Simulation summary

DFT-PBEsol run on Sc3Cd2AgSn3 [Amm2] finished: density = 6.963 g/cm³, mean distance to the nearest neighbour = 2.839 Å, lattice constant a = 4.266 Å, lattice constant b = 12.91 Å, lattice constant c = 7.132 Å, mean distance from Ag to its 12 nearest neighbours = 3.105 Å
DFT-PBEsol run on Na2LiN3O6 [Imm2, orthorhombic] finished: mean electron effective mass = 4.06 electron masses
DFT-r2SCAN run on C54 titanium disilicide [Fddd, orthorhombic], (001) surface plane, d_slab = 8.6 Å (remark: doubtful: it includes the strain energy of another functional's geometry) finished: surface energy = 2.0 J/m²
PBE0 run on ordered Si0.875Ge0.125 [P-43m, cubic] finished: theoretical band gap = 1.7 eV
DFT-PBE run on CrFeAs [P4/nmm, tetragonal], (001) surface plane, d_slab = 11.7 Å (remark: doubtful) finished: work function = 3.8 eV
HSE06@PBE run on Cd2HgTe3 [I-4m2, tetragonal], (100) surface plane, d_slab = 7.1 Å finished: theoretical smallest direct gap = 1.762 eV
DFT-PBE run on Nb2CO [R-3m], neutral N interstitial, 28-atom cell finished: density of states within about 0.4 eV of the Fermi level = 0.312 states/eV per atom
MACE-MPA-0 (machine-learned potential) run on ordered Zn0.5Cd0.5Ge0.5Si0.5O3 [R3, rhombohedral] finished: volume = 11 Å³ per atom
DFT (LDA) run on ordered In0.5Al0.5N [Pna21, orthorhombic], (100) surface plane, d_slab = 11.4 Å finished: ionization potential = 5.5 eV
DFT-PBEsol run on MgB2TiO6 [R-3, rhombohedral], neutral Mg on the Ti site (MgTi), 40-atom host supercell finished: mean outward shift of the defect site's first shell of neighbours = 0.098 Å, largest shift of a host atom = 0.105 Å
DFT-PBEsol run on Au2O3 [Fdd2], (010) surface, 6.4 Å film finished: surface energy = 1.3 J/m²
rev-vdW-DF2 run on 2H-MoTe2 [P63/mmc] finished: volume = 26 Å³ per atom [experiment: volume 24.96 Å³/atom (diffraction)]
revPBE run on TaNbTi6Si8 [Fmmm] finished: density of states within about 0.4 eV of the Fermi level = 0.612 states/eV per atom, energy of mixing from NbTi3Si4 and TaTi3Si4 in the Pmmm structure = 0.072 meV/atom
EAM (force field) run on Al12AgAu3 [Im-3m, cubic] finished: bulk modulus = 91 GPa
HSE06@PBE run on Bi3SbTe6 [Pm, monoclinic], 2D slab, layer count 1 finished: ionization potential = 5.4 eV
DFT-PBE run on PdFe [R-3m, rhombohedral], (11-20) surface plane, d_slab = 9.5 Å finished: net magnetic moment = 1.6 μB per atom